Computed values

| Crystal | Space group | System | Theory | Remark | Calculated bandgap [eV] | observed |
|---|---|---|---|---|---|---|
| In2Si2O7 | C2/m, #12 | under 3 GPa | r2SCAN | - | 3.76 | - |
| Si7Ge5 | Cm | - | r2SCAN+rVV10 | - | 0.00 | - |
| corundum-type Ta2Mg4O9 | P-3c1, #165 | ε_biax = -2% in the (11-20) plane | HSEsol | - | 5.67 | - |
| Pd3Ir | Pm-3m, #221 | in the unit cell of IrRh3 | MS2 | - | 0.00 | - |
| ordered AlGaS0.5Se2.5 | Cm, #8 | - | LDA | - | 0.55 | - |
| TaS3 | Cmcm, #63 | - | r2SCAN | - | 0.00 | TaS3 (phase not stated): optical gap = 0.16 eV (charge density wave state, full gap 2Delta, optical conductivity) |
| CuAg3Hg2Si2S8 | P1 | at 1.5 GPa | HSE06 | - | 1.75 | - |
| NiRuGe2Si2 | R-3m, #166 | - | HSE06 | - | 0.00 | - |
| 1T'-TaTe2 | C2/m, #12 | - | r2SCAN+D3(BJ) | - | 0.00 | band gap = 0 eV (metallic, no gap) |
| In9Al3O2 | P-3m1 | - | BEEF-vdW | - | 0.00 | - |
| Hf2CrPt | P4/mmm | - | HSE06 | - | 0.00 | - |
| Co3Cr | Pm-3m, #221 | - | WC | - | 0.00 | - |
| Ag3InP2O8 | C2/m | - | HSE06 | - | 3.01 | - |
| Ag2GeTe3 | Cmc21 | - | optB88-vdW | doubtful: the gap is so narrow that the bands may be crossed or inverted | 0.09 | Ag2GeTe3 (phase not stated): band gap = 0.25 eV (electrical) |
| AuLiRbBr4 | Pmmm, #47 | - | PBEsol | - | 0.00 | - |
| SnPb4S2Te3 | I4mm | +1.6% biaxial strain in the (001) plane, other dimensions held | HSE06 | - | 0.45 | - |
| C10Br22 | P-1 | - | HSEsol | - | 0.00 | - |
| C11H6ClO3P | P-1, #2 | under 1.5 GPa | PBE0 | - | 3.95 | - |
| MnTlF3 | Pm-3m, #221 | ε_[001] = +2%, uniaxial | PBEsol+DMFT | - | 4.93 | - |
| SnMgAg2S4 | Ama2, #40 | - | evGW0@r2SCAN | - | 1.44 | - |
| Ir2PtSi2 | P-3m1, #164 | - | HSE06 | - | 0.00 | - |
| AlBSb2 | R3m, #160 | - | HSE06 | doubtful | 0.41 | - |
| Mn6N | P-31m, #162 | - | OFR2 | - | 0.00 | - |
| Bi2VZr3Ti3 | P-62m, #189 | in the unit cell of Hf3Zr3VBi2 | HSE06 | - | 0.00 | - |